First-principles data

Within SevenNet-0 (machine-learned potential), MgZnO2 in Cm (+3% uniaxial strain along [001]) is found to have a cell volume per atom of 12.4 Å3/atom.
HfZrTi2Si4 in #47 (at 10 GPa) was studied in PBEsol, where its cell volume per atom equals 14.7 Å3/atom.
magnesium metasilicate in #12 (+1.5% biaxial strain in the (001) plane) was studied in rigid-ion Morse (force field), where its cell volume per atom equals 10.4 Å3/atom. As measured, unstrained MgSiO3 (Pbca) has a volume of 10.39 Å³/atom (diffraction).
CuPt-ordered In2AsSb was studied in PBE, where its cell volume per atom equals 33.0 Å3/atom.
Within PBE, LaGeNO2 in Pmma is found to have a cell volume per atom of 11.8 Å3/atom.
Within PBEsol, Ba2YGaS5 in #36 (-0.5% biaxial strain in the (010) plane) is found to have a cell volume per atom of 25.3 Å3/atom.
Within PET-MAD-S 1.6 (machine-learned potential), In3Al3N5P in P3m1 (-0.75% biaxial strain in the (0001) plane) is found to have a cell volume per atom of 14.2 Å3/atom.
zinc-blende SnGe was studied in PBE, where its cell volume per atom equals 30.0 Å3/atom.
Cd4S3Se in #38 (+1.5% uniaxial strain along [010]) was studied in Stillinger-Weber (force field), where its cell volume per atom equals 25.7 Å3/atom.
Within LDA, indium monotelluride in #160 is found to have a cell volume per atom of 33.7 Å3/atom. In experiments on InTe (Fm-3m), the volume is 29.22 Å³/atom (diffraction).
Within PBEsol, Ga3AlN3As in #156 is found to have a cell volume per atom of 13.6 Å3/atom.
body-centered cubic elemental silver was studied in GFN1-xTB (tight binding), where its cell volume per atom equals 19.0 Å3/atom. When Ag (Fm-3m) is measured, the volume is 17.06 Å³/atom (diffraction).
Within PBEsol, MgCuO2 in #156 is found to have a cell volume per atom of 10.9 Å3/atom.
gamma-Si3N4 in Fd-3m (at 1.5 GPa) was studied in GFN1-xTB (tight binding), where its cell volume per atom equals 9.0 Å3/atom. When Si3N4 (P63/m) at ambient pressure is measured, the volume is 10.39 Å³/atom (200 K, diffraction).
KNaGeF6 in #216 was studied in SCAN, where its cell volume per atom equals 14.5 Å3/atom.
Within EAM (force field), FeCo2Ni in #99 is found to have a cell volume per atom of 11.2 Å3/atom.